When the lithium lanthanum telluride LiLa5Te8 (I-4) is calculated with r2SCAN+rVV10, the ΔHf is -1.80 eV per atom.

We ran r²SCAN on Ag2Ga5Al5 intermetallic (C2/m) and found that its absorption cross section per unit volume of a small sphere in water from 400 to 700 nm is 5.0 μm²/μm³ and its absorption cross section per unit volume of a small sphere in water from 700 to 1350 nm is 1.2 μm²/μm³.

When In1 La1 O1 Se2 (P4/nmm) is calculated with r²SCAN, the in-plane electron effective mass m*ab is 0.75 m₀ and the electron effective mass me* along the c direction is 6.4 m₀.

When Sc4CoRh2 intermetallic (R-3m) is calculated with r²SCAN, the B0 is 102 GPa.

When CuTa2O6 (C2/m) is calculated with r2SCAN+U, the unsigned on-site spin magnetic moment (Cu, w/ SOC) is 0.73 Bohr magnetons.

When zinc-blende beryllium telluride is calculated with GW (G0W0@r2SCAN), the calculated direct gap Eg^dir is 5.07 eV, the Z factor at the valence band edge is 0.80, the QP weight at the CBM is 0.81, the bandgap calculated with spin–orbit coupling (SOC) is 2.97 eV and the calculated direct band gap with SOC is 4.75 eV. Measurements on it find a smallest direct gap of 4.1 eV (zinc blende, 300 K, optical reflection) and a band gap of 2.8 eV (indirect).

We ran r²SCAN on Ca2 O2 S2 Sn1 (C2/m) and found that its principal EFG component Vzz at the O site is 8.68 ×10²¹ V/m², its η of the EFG at O is 0.04, its O NQCC (absolute value) is 5.37 MHz, its maximum oxygen nuclear quadrupole resonance (NQR) frequency is 1.61 MHz, its principal EFG component Vzz at the S site is -7.45 ×10²¹ V/m² and its η of the EFG at S is 0.28.

We ran r²SCAN on the platinum chromium rhodium oxide PtCrRhO6 (P-31c) and found that its total magnetic moment per atom is 0.11 Bohr magnetons per atom.

When B2 Ca1 Mo1 O6 (C2/c) is calculated with r2SCAN+U, the average volume per atom is 11.1 Å³ per atom.

We ran r²SCAN on YHfIr (Pnma) and found that its average volume per atom is 22.1 Å³ per atom.

When Cu5 Ge2 Te7 (C2) is calculated with r2SCAN+rVV10, the Cu 3d PDOS per atom integrated over occupied states is 9.8, the centroid of the occupied Cu 3d PDOS (EF = 0) is -2.58 eV, the Ge 4s PDOS per atom integrated over occupied states is 1.5, the centroid of the occupied Ge 4s PDOS (EF = 0) is -9.43 eV, the Ge 4p PDOS per atom integrated over occupied states is 2.4 and the Te 5s PDOS per atom integrated over occupied states is 1.8.

We ran r²SCAN on zinc-blende gallium arsenide (F-43m) and found that its modulus of elasticity in shear is 47.7 GPa, its Young's modulus (Y) is 117 GPa, its Poisson ratio is 0.23, its calculated density is 5.28 g/cm³, its bulk modulus (K) is 72.4 GPa and its universal elastic anisotropy (AU) is 0.43. As measured, it has a shear modulus of 46.6 GPa, a Young's modulus of 119 GPa (single crystal), a Poisson's ratio of 0.244 (isotropic average of measured elastic constants), a density of 5.32 g/cm³ (cubic, 298 K) and a bulk modulus of 74.66 GPa (298 K, isothermal).

When Mg2Zr2GaAl intermetallic (P-6m2) is calculated with r²SCAN, the average Mg Bader charge is 1.49 e, the average Zr Bader charge is 0.74 e, the average Ga Bader charge is -2.24 e and the average Al Bader charge is -2.21 e.

When the 193Ir Mössbauer parameters of bismuth cadmium iridium oxide BiCdIrO6 (P-31c) is calculated with r²SCAN, the Ir IS vs. Ir metal is 0.64 mm/s.

We ran r²SCAN on Mg7In3 intermetallic (C2/m) and found that its stiffness coefficient c46 is 0.4 GPa.

When RbMgUBr6 (P-31c) is calculated with r2SCAN+U, the density-of-states mass of conduction electrons is 7.1 m₀, the effective density of states in the conduction band at 300 K is 4.7e+20 per cm³, the energy of the next same-spin conduction band above the lowest conduction band is 0.00 eV, the energy of the opposite-spin conduction band minimum above the CBM is 0.25 eV, the m*_DOS,h is 35 m₀ and the 300 K effective density of valence-band states NV is 5.3e+21 per cm³.

We ran r2SCAN+U on the sodium mercury nickel fluoride Na2HgNiF7 (Imma) and found that its hole eff. mass (a direction) is 1.0 m₀, its hole effective mass along the c axis is 22 m₀ and its hole effective mass along the b axis is 26 m₀.

We ran r²SCAN on YScNi2 intermetallic (P4/mmm) and found that its ΔHf is -0.37 eV per atom.

When EuRe2O8 (P-3m1) is calculated with HSE, the calculated Eg is 1.05 eV.

When Dy4BIBr4 (C2/m) is calculated with r2SCAN+rVV10, the Dy 5d PDOS per atom integrated over occupied states is 2.0, the centroid of the occupied Dy 5d PDOS (EF = 0) is -3.04 eV, the B 2p PDOS per atom integrated over occupied states is 2.6, the centroid of the occupied B 2p PDOS (EF = 0) is -1.60 eV, the I 5p PDOS per atom integrated over occupied states is 5.3 and the centroid of the occupied I 5p PDOS (EF = 0) is -4.52 eV.

When Y3AuZn2 (P4/mmm) is calculated with r²SCAN, the R(450 nm) is 45 %, the R(550 nm) is 49 %, the R(633 nm) is 48 % and the R(650 nm) is 49 %.

When Ba2Ag3Sn (Fmmm) is calculated with r²SCAN, the NN Ag–Ag separation is 2.78 angstrom, the first-neighbor distance r(Ag–Sn) is 2.78 angstrom and the first-neighbor distance r(Ba–Ag) is 3.58 angstrom.

We ran r2SCAN+rVV10 on the lanthanum magnesium aluminum telluride La2MgAlTe5 (Cmc21) and found that its Te 5p PDOS per atom integrated over occupied states is 4.6 and its centroid of the occupied Te 5p PDOS (EF = 0) is -4.00 eV.

We ran r²SCAN on MnCu4Ga intermetallic (Cmmm) and found that its R(450 nm) is 48 %, its R(550 nm) is 52 %, its R(633 nm) is 61 % and its R(650 nm) is 63 %.

We ran r²SCAN on NdCoSi (P4/nmm) (remark: With all its spins parallel, the crystal lies 10 meV per spin above this order in r2SCAN, which is far less than in the model. So its spins don't follow the model, and none of these values can be relied on) and found that its site-averaged Co spin moment (incl. induced contributions) is 0.52 Bohr magnetons.

When As2 Cs2 Te5 (P-1) is calculated with r2SCAN+rVV10, the energy above the convex hull is 93 meV atom⁻¹, the cohesive energy is 2.68 eV per atom, the calculated density is 4.98 g/cm³ and the energy of formation including the spin-orbit interaction is -0.439 eV per atom.

When Fe5Co3 (P4/mmm) is calculated with r2SCAN+SOC, the MAE/V is -0.059 MJ/m³, the magnetic anisotropy energy (MAE) is -0.0042 meV per magnetic atom and the spin contribution to the magnetization is 2.51 T.

We ran r²SCAN on Cu6CmO8Cl (Fm-3m) and found that its Cm spin moment magnitude (with SOC) is 5.74 Bohr magnetons and its net spin moment with SOC is 6.82 μB per formula unit.

When Ag6Ge2O7 (P21) is calculated with r²SCAN, the ΔHf is -0.81 eV per atom.

We ran HSE on the cesium magnesium hydride Cs3Mg2H7 (I4/mmm) and found that its calculated Eg is 3.84 eV.

We ran r²SCAN on Mg2TiSn intermetallic (P4/mmm) and found that its Ti 3d PDOS per atom integrated over occupied states is 3.2, its centroid of the occupied Ti 3d PDOS (EF = 0) is -1.40 eV, its Sn 5s PDOS per atom integrated over occupied states is 1.6, its centroid of the occupied Sn 5s PDOS (EF = 0) is -8.00 eV, its Sn 5p PDOS per atom integrated over occupied states is 3.9 and its centroid of the occupied Sn 5p PDOS (EF = 0) is -3.02 eV.

When YMgAgAu (F-43m) is calculated with r²SCAN, the R(450 nm) is 33 %, the R(550 nm) is 54 %, the R(633 nm) is 74 % and the R(650 nm) is 75 %.